DFT results

Crystal; Symmetry; System; measured; Functional; Remark; Result
chalcostibite CuSbS2; -; -1.5% equibiaxial strain in (001); unstrained CuSbS2 (Pnma): band gap 1.4 eV (powder, diffuse reflectance); r2SCAN0; -; calculated band gap 2.51 eV
Al4Sb3Se; Pmm2, No. 25; in the unit cell of Sc4Sb3Se; -; r²SCAN; -; lowest zone-center optical phonon frequency (negative if imaginary) -98.28 cm-1
MgLaZn2Ga; I-4m2, No. 119; -; -; r²SCAN; -; formation energy from the elements -0.42 eV/atom
RuNiIr; I4mm, No. 107; in the unit cell of RuNiCu; -; r²SCAN; -; bulk resistivity at room temperature 8.4 μΩ-cm
TiAgZnGa; P4mm, No. 99; -; -; LDA; -; "DOS within ~0.2 eV of E_F 0.455 states/eV per atom; average v_F 4.429 10⁵ m/s"
ZnGeAs2; R3m, No. 160; in the unit cell of ZnSnAs2; -; vdW-DF-cx; -; "DOS within ~0.2 eV of E_F 0.190 states/eV per atom; average v_F 4.021 10⁵ m/s"
LiFeI4; I-4, No. 82; -; -; r²SCAN; -; average volume per atom 40.2 Å^3/atom
Pb3ZnSeTe3; Pm, No. 6; -; -; BEEF-vdW; -; average volume per atom 37.4 Å^3/atom
BaPd4O8; R-3m; -; -; GGA-PBEsol; -; average volume per atom 15.7 Å^3/atom
Sr3AuN; Pm-3m, No. 221; -; -; GGA-PBEsol; -; average volume per atom 26.7 Å^3/atom
Cu2SiTe3; Cmc21; -; -; SevenNet-0 (machine-learned potential); -; average volume per atom 26.6 Å^3/atom
Ga2Al2PSb3; Cm, No. 8; -; -; HSE; -; average electron effective mass 0.13 m0
Zr3ZnC; Pm-3m, No. 221; -; -; HSE03; -; "Poisson's ratio (Voigt–Reuss–Hill average) 0.208; polycrystalline P-wave velocity 6.569 km/s; aggregate shear-wave velocity V_S 3.989 km/s; θ_D from the mean sound velocity 498.3 K"
ordered Cd0.5Zn0.5Te; Pmc21, No. 26; -; -; GGA-PBEsol; -; formation energy from the elements -0.38 eV/atom
Nb3In; P63/mmc, No. 194; -; -; HSE; -; DOS within ~0.2 eV of E_F 0.848 states/eV per atom
Y2ZrScP2; Immm, No. 71; -0.8% equibiaxial strain in (001); -; r²SCAN; without LO-TO splitting; maximum zone-center phonon frequency (no LO-TO splitting) 270 cm-1
BaTa2O6; C2/m; -; -; mTASK; doubtful; hole effective mass (harmonic mean over directions) 1.275 m0
NbTaSi2C4; P3m1, No. 156; [11-20] axis strained by -2.4%, remaining dimensions unchanged; -; GGA-PBEsol; without LO-TO splitting; maximum zone-center phonon frequency (no LO-TO splitting) 747 cm-1
CdSe; R-3m, No. 166; -; -; rVV10; without LO-TO splitting; maximum zone-center phonon frequency (no LO-TO splitting) 189 cm-1
NbAg4; I4/m, No. 87; in the unit cell of NbPd4; -; GGA-PBEsol; -; lowest zone-center optical phonon frequency (negative if imaginary) 145.8 cm-1
Ge2Sn4SiC; Amm2; -; -; HISS; without LO-TO splitting; maximum zone-center phonon frequency (no LO-TO splitting) 538 cm-1
LaRh2Zn3; P6/mmm, No. 191; [1-100] axis strained uniaxially by -1%; -; HSE; -; "DOS within ~0.2 eV of E_F 0.515 states/eV per atom; E_strained − E_unstrained 0.353 meV per atom; uniaxial normal stress (compression negative) -0.643 GPa"
Ni5AuSn2; Amm2, No. 38; -; -; MACE-MPA-0 (machine-learned potential); without LO-TO splitting; maximum zone-center phonon frequency (no LO-TO splitting) 213 cm-1
MoPt3; R-3m, No. 166; -; -; EAM (force field); without LO-TO splitting; maximum zone-center phonon frequency (no LO-TO splitting) 181 cm-1
HfAuAl; F-43m, No. 216; -; -; HSE12s; -; calculated smallest direct gap 1.018 eV
Na2LaBiSe2S2; P2/m, No. 10; -; -; SOGGA; -; hole effective mass (harmonic mean over directions) 0.502 m0
HfSSe; P3m1, No. 156; 6 GPa; -; GW (G0W0 from r2SCAN); -; calculated band gap 0.84 eV
CdRhNiHg; F-43m, No. 216; -; -; HISS; -; average volume per atom 15.6 Å^3/atom
Ca2C4N4SeS3; P1, No. 1; -; -; HSE; -; Γ-point frequency of the computational cell's topmost phonon branch 2131 cm-1
RbIrS2; P-3m1, No. 164; -; -; r²SCAN; -; average volume per atom 21.5 Å^3/atom
Sr2PdCuN; P4/mmm; -; -; GGA-PBEsol; doubtful; "phonon-induced electrical resistivity parallel to the basal plane at 300 K 81.34 μΩ-cm; phonon-limited electrical resistivity ρ_c at 300 K 32.54 μΩ-cm; electron-phonon coupling strength λ 0.207; electronic mean free path ℓ at 300 K 8.410 nm"
Mg6In2O; P4/mmm, No. 123; -; -; HSE; without LO-TO splitting; maximum zone-center phonon frequency (no LO-TO splitting) 358 cm-1